Simulation summary

When monoclinic lanthanum tantalate is calculated with r²SCAN, the low-frequency dielectric constant is 63.8. In the lab, LaTaO4 (P21/c) shows a static permittivity of 21.2 (monoclinic P21/c, ceramic, 300 K, infrared reflectivity fit).